{"formula": "alpha-TiCl3", "sg": "R-3", "case": "sheet, 2 layers", "xc": "r2SCAN+rVV10", "highest spin magnetic moment among all atomic sites [μB]": 0.895}
{"formula": "HgNa₂O₂", "case": "(110)-oriented film, roughly 7 Å in thickness, outermost Hg sites occupied by Cu", "xc": "GGA-PBE", "highest spin magnetic moment among all atomic sites [μB]": 0.381}
{"formula": "V₂CrTiO₈", "sg": "C2/m, No. 12", "xc": "GGA-PBE", "highest spin magnetic moment among all atomic sites [μB]": 2.357}
{"formula": "Mo₄S₃Se₄Te", "sg": "P3m1, No. 156", "case": "neutral Mo vacancy (site 2 of 4), cell size N_atoms = 48", "xc": "HSE06 hybrid DFT", "highest spin magnetic moment among all atomic sites [μB]": 0.243}
{"formula": "TiZrNi₂O₆", "sg": "R3, No. 146", "xc": "GGA-PBE", "highest spin magnetic moment among all atomic sites [μB]": 1.551}
{"formula": "lithium manganese(III) oxide", "sg": "Fddd, No. 70", "xc": "WC", "highest spin magnetic moment among all atomic sites [μB]": 3.472, "measured": "LiMnO2 (Pmmn): ordered moment 3.69 μB (for Mn, at 11 K, by neutron diffraction, on a powder)"}
{"formula": "GePtS2Se2", "case": "Sb substituting for Se in a sheet, 1 in 12", "xc": "r2SCAN meta-GGA", "highest spin magnetic moment among all atomic sites [μB]": 0.126}
{"formula": "chromium(III) chloride", "case": "two-dimensional crystal", "xc": "GGA-PBE", "highest spin magnetic moment among all atomic sites [μB]": 2.694, "mean 2D Young's modulus [N/m]": 34.92}
{"formula": "CoFeLi₂O₄", "sg": "C2/m, No. 12", "xc": "GGA-PBEsol", "highest spin magnetic moment among all atomic sites [μB]": 0.922}
{"formula": "C15b Ni₅Zr", "xc": "GGA-PBE", "highest spin magnetic moment among all atomic sites [μB]": 0.278}
{"formula": "Ti₃Sr₂BaO₉", "sg": "Cmmm, No. 65", "case": "neutral O vacancy (site 2 of 4), cell size N_atoms = 30", "xc": "PBE+U", "highest spin magnetic moment among all atomic sites [μB]": 0.440}
{"formula": "Cu2GaAlO4", "sg": "C2/m", "case": "neutral Cu vacancy, under +2.4% of biaxial strain in the (10-10) plane, 32-atom cell", "xc": "GGA-PBEsol", "highest spin magnetic moment among all atomic sites [μB]": 0.153}